Simulation summary

DFT-PBE predicts that trigonal Hf5WCN5 (P3m1, No. 156) (8 GPa) has a unit-cell parameter a of 3.188 Å, a lattice parameter c of 15.41 Å, a density of 14.18 g/cm^3, an avg. NN distance r_NN of 2.231 Å and a mean distance d_avg of the 6 nearest atoms from the W site of 2.196 Å. DFT-PBEsol gives tetragonal MgZn3O4 (I-42m, No. 121) (-1.5% equibiaxial strain in (001)) a strain along the (001) plane normal of 2.248 %. DFT-PBE predicts that cubic MnAs (Fm-3m, No. 225) has a magnetization M of 1.8 μB/atom. In the lab, MnAs (phase not stated) shows a saturation moment per atom of 1.7 μB (extrapolated to 50 at.% As and 0 K). SevenNet-l3i5 (machine-learned potential) gives trigonal VSiCSn (P3m1, No. 156) an atomic volume of 17 Å3/atom. DFT-PBEsol predicts that monoclinic Th2P2SeS (P21/m, No. 11) (3 GPa) has an atomic volume of 21 Å3/atom. vdW-DF-cx predicts that cubic CsPbCl3 (Pm-3m, No. 221) has a m_h* (harmonic average over directions) of 0.196 m_e. vdW-DF-C09 predicts that InP (P4/mmm) has an atomic volume of 22 Å3/atom. In experiments on InP (F-43m), the volume is 25.27 Å³/atom (diffraction). DFT-PBEsol gives orthorhombic TeO2 (P212121, No. 19) a calculated lowest direct band-gap energy E_dir of 2.975 eV. In experiments on TeO2 (alpha-TeO2 (paratellurite), P41212), the smallest direct gap is 3.79 eV (powder, diffuse reflectance spectroscopy). SCAN gives trigonal Al3As2Sb (P3m1, No. 156) a single-crystal elastic constant C13 of 34.21 GPa, a single-crystal elastic constant C33 of 138.4 GPa, a single-crystal elastic constant C44 of 35.18 GPa, a Poisson's ratio (Voigt–Reuss–Hill average) of 0.254, an estimated Vickers hardness (empirical correlation) of 6.007 GPa and a polycrystalline longitudinal sound velocity of 5.550 km/s. DFT-PBE predicts that tetragonal HfO2 has a calculated lowest direct band-gap energy E_dir of 4.799 eV. Experiment gives HfO2 (phase not stated) a smallest direct gap of 5.9 eV. DFT (r2SCAN) gives monoclinic Ru3IrO8 (C2/m, No. 12) (-1.5% equibiaxial strain in (001)) a unit-cell parameter a of 8.837 Å, a b-axis length of 6.173 Å, a lattice parameter c of 4.583 Å, a density of 8.282 g/cm^3, an avg. NN distance r_NN of 1.942 Å and a shortest bond length from Ru to its first coordination sphere of 1.937 Å. DFT (r2SCAN) gives rhombohedral MgCdPbGeO6 (R3, No. 146) a formation energy of -1.7 eV atom⁻¹. DFT-PBEsol predicts that hexagonal KAu5 (P6/mmm, No. 191) has a unit-cell parameter a of 5.677 Å, a density of 13.64 g/cm^3 and an avg. NN distance r_NN of 2.855 Å. In experiments on KAu5 (P6/mmm), a = 5.663, c = 4.483 Å (diffraction). SevenNet-0 (machine-learned potential) predicts that rhombohedral Zn2Ga3AlO8 (R-3m, No. 166) has a single-crystal elastic constant C44 of 60.17 GPa, a Poisson's ratio (Voigt–Reuss–Hill average) of 0.320, a polycrystalline longitudinal sound velocity of 6.857 km/s, a polycrystalline transverse sound velocity of 3.531 km/s and a Debye temperature Θ_D from the average sound velocity of 536.9 K. DFT (r2SCAN) gives HfZr2MoC2N2 (Cm) (+0.75% biaxial strain in the (001) plane) an atomic volume of 12 Å3/atom. DFT-PBEsol gives beta-Y2Si2O7 (C2/m) (+0.75% biaxial strain in the (100) plane) a unit-cell parameter a of 6.819 Å, a b-axis length of 9.033 Å, a lattice parameter c of 4.776 Å, a density of 3.996 g/cm^3, an avg. NN distance r_NN of 1.749 Å and a shortest bond length from O to its first coordination sphere of 1.636 Å. Measurements on Y2Si2O7 (C2/m) find a = 6.9, b = 8.98, c = 4.72 Å (on the paper's own axes). Measurements on unstrained Y2Si2O7 (β, C2/m) find a density of 4.02 g/cm³ (theoretical (X-ray) density). DFT-PBE gives orthorhombic YSc2N3 (Immm, No. 71) (6 GPa) a unit-cell parameter a of 3.250 Å, a b-axis length of 4.627 Å, a lattice parameter c of 9.773 Å, a density of 4.991 g/cm^3 and an avg. NN distance r_NN of 2.257 Å. TPSS predicts that rhombohedral VZrCN (R3m, No. 160) has a D(E) averaged from about 0.2 eV below to about 0.2 eV above E_F of 0.453 states/eV per atom and an average electron speed at the Fermi level of 3.979 10⁵ m/s. rVV10 predicts that InB2N3 (Amm2) has an atomic volume of 12 Å3/atom. GFN1-xTB (tight binding) predicts that tetragonal Ti4CN (I-4m2, No. 119) (uniaxial strain ∥ [100]: -1%) has a strain energy per atom of 0.631 meV per atom and a uniaxial stress (+ tensile, − compressive) of -1.775 GPa. RPBE predicts that tetragonal Hf2WSiO8 (I-4m2, No. 119) has a calculated band gap E_g of 0.0 eV. PBE+D3(BJ) gives monoclinic Mo4S7Se (Cm, No. 8) an atomic volume of 18 Å3/atom. rev-vdW-DF2 gives hexagonal MoSeTe (P63mc, No. 186) (+1% equibiaxial strain in (0001)) a strain along the (0001) plane normal of -0.447 %. DFT-PBE gives hcp Ru a bulk modulus of 322 GPa. Experimentally, it has a bulk modulus of 320 GPa.